Computed values

Within PBE, Ba3ZrTi2O9 in No. 38 (-1% uniaxial strain parallel to [100]) is found to have a volume per atom of 14.0 A^3/atom. Within MACE-MPA-0 (machine-learned potential), CdVO3 in Cmcm (started as Cmc21) is found to have a volume per atom of 17.0 A^3/atom. Measurements on CdVO3 (Pnma) find a volume of 13.39 Å³/atom (diffraction). Within PBE, Pd3Ni3Mn2N2 in No. 99 is found to have a volume per atom of 12.7 A^3/atom. Within LDA, MnZnO3 in No. 155 (remark: doubtful) is found to have an electron effective mass of 3.02 m_e. ordered HgS0.5Se0.5 in No. 38 was studied in LDA, where its density of states within about 0.2 eV of the Fermi energy equals 0.342 states/eV per atom and its Fermi-surface average of vF equals 5.186 10⁵ m/s. calcite-type indium orthoborate in No. 167 was studied in HSE06@PBE, where its computed band gap equals 4.30 eV. In experiments on it, the band gap is 5.4 eV (powder). CoNi6Cu in P4/mmm was studied in MACE-MPA-0 (machine-learned potential), where its bulk modulus B equals 197 GPa. ordered Ba0.5Sr0.5ZrO3 in No. 38 ((100) biaxial strain, ε = -3%) was studied in rigid-ion Morse (force field), where its volume per atom equals 13.9 A^3/atom. Within PBEsol, V3Mn in No. 65 (remark: doubtful: it includes the strain energy of another functional's geometry) is found to have a ΔEf of -0.10 eV/atom. Within PBEsol, Hf2ZrSiO8 in I-4m2 is found to have a computed band gap of 4.18 eV. tungsten disulphide in No. 194 ((0001) biaxial strain, ε = +3%) was studied in LDA, where its strain energy per atom equals 28.17 meV/atom and its avg. in-plane stress (+ = tension) equals 8.566 GPa. Within LDA, BaHfNi4Al6 in P6/mmm (-1% uniaxial strain along [1-100]) is found to have a density of states within about 0.4 eV of the Fermi energy of 0.578 states/eV per atom.